Calculated properties

- Al2CdSiO6 (P-3m1): PBE+D3(BJ) density 4.431 g/cm³, mean distance to the nearest neighbour 1.836 Å, lattice constant a 2.955 Å, lattice constant c 14.39 Å, mean distance from the Cd site to its 6 nearest neighbours 2.255 Å
- BiSbS3, freestanding sheet: GGA-PBEsol (remark: doubtful) ionization potential 6.05 eV
- ZnCdBeSe3 (P3m1): GGA-PBEsol density 5.249 g/cm³, mean distance to the nearest neighbour 2.364 Å, lattice constant a 3.956 Å, lattice constant c 9.892 Å, mean distance from the Be site to its 4 nearest neighbours 2.328 Å
- Ge3Si (P-4m2), +2% uniaxial strain along [001]: GGA-PBE (remark: doubtful: the gap is so narrow that the bands may be crossed or inverted) theoretical band gap 0.05 eV
- Mo4S3O5, freestanding sheet: PET-OMat-S (machine-learned potential) lowest optical phonon at the zone centre (negative if imaginary) 170.5 cm⁻¹
- SnFe6Ge2Si3 (P3m1): GGA-PBEsol density of states within about 0.4 eV of the Fermi level 0.870 states/eV per atom, spin polarisation near the Fermi level -60.71 %, largest spin moment on one atom 1.150 μB
- InN, (0001) in-plane biaxial strain of +1.5%: GFN1-xTB (tight binding) (remark: without LO-TO splitting) highest zone-center phonon frequency 422 cm⁻¹ [experiment: InN (F-43m): highest zone-centre phonon 457 cm⁻¹ (film, Raman scattering)]
- Zn2MgO3 (P-3m1), under 12 GPa pressure: GGA-PBE change in volume -6.265 %
- VMnAs2 (P-3m1): GGA-PBEsol density of states within about 0.2 eV of the Fermi level 0.781 states/eV per atom, mean Fermi velocity 2.662 10⁵ m/s, spin polarisation near the Fermi level -16.73 %, largest spin moment on one atom 2.369 μB
- ordered LuIn0.5Ga0.5O3 (P-6m2): GGA-PBEsol (remark: doubtful) formation energy -2.66 eV per atom
- ordered W0.25Mo0.75O3 (Pm), (001) in-plane biaxial strain of +4.5%, no out-of-plane cell relaxation: GGA-PBE theoretical smallest direct gap 2.583 eV
- InNi2Ti2P (R3m): GGA-PBE density 6.311 g/cm³, mean distance to the nearest neighbour 2.383 Å, lattice constant a 4.028 Å, lattice constant c 20.16 Å, mean distance from the In site to its 10 nearest neighbours 2.776 Å
- CrMo2Zr (P2/m): SevenNet-0 (machine-learned potential) (remark: doubtful: it relaxed to a cell whose proportions differ from the given one's by over 8%; without LO-TO splitting) highest zone-center phonon frequency 241 cm⁻¹
- ZnGeTi2O6 (R3), (0001) in-plane biaxial strain of -1%: mBJ (remark: doubtful) mean electron effective mass 3.27 electron masses
- GeSc2SeTe3 (Imm2), +1.6% uniaxial strain along [010]: r²SCAN theoretical band gap 0.48 eV
- KLiH2O2 (Pm), -3% biaxial strain in the (100) plane: GW (G0W0 from PBE) theoretical smallest direct gap 5.740 eV